First-principles data

rigid-ion Morse (force field) predicts that Ti2GeO6 in C2 (remark: doubtful; without LO-TO splitting) has a highest optical phonon frequency at Γ of 1006 1/cm. MACE-MPA-0 (machine-learned potential) gives Ba<sub>2</sub>ZrNbO<sub>6</sub> in P4/mmm (remark: without LO-TO splitting) a highest optical phonon frequency at Γ of 586 1/cm. r²SCAN+rVV10 predicts that PAsO<sub>4</sub> in Pnma (-1.6% isotropic strain within the (001) plane) (remark: without LO-TO splitting) has a highest optical phonon frequency at Γ of 1256 1/cm. PBE gives CuPt-ordered In2PAs in R3m (-1% biaxial strain in the (0001) plane) (remark: without LO-TO splitting) a highest optical phonon frequency at Γ of 292 1/cm. PET-MAD-S 1.6+D3(BJ) (machine-learned potential) gives WMoO<sub>4</sub> in P-6m2 (ε_[1-100] = -1%, uniaxial) (remark: without LO-TO splitting) a highest optical phonon frequency at Γ of 788 1/cm. PBEsol gives thorianite (thorium dioxide) (+3.6% shear deformation between [001] and [110]) (remark: without LO-TO splitting) a highest optical phonon frequency at Γ of 454 1/cm. In the lab, ThO2 (Fm-3m) shows a highest zone-centre phonon of 466 cm⁻¹ (by Raman spectroscopy, on a single crystal). PBEsol predicts that ScLi<sub>2</sub> in I4/mmm (in the ScAg<sub>2</sub> lattice) (remark: without LO-TO splitting) has a highest optical phonon frequency at Γ of 404 1/cm. PBE gives YIn<sub>2</sub>GaO<sub>6</sub> in P-6m2 (remark: without LO-TO splitting) a highest optical phonon frequency at Γ of 651 1/cm.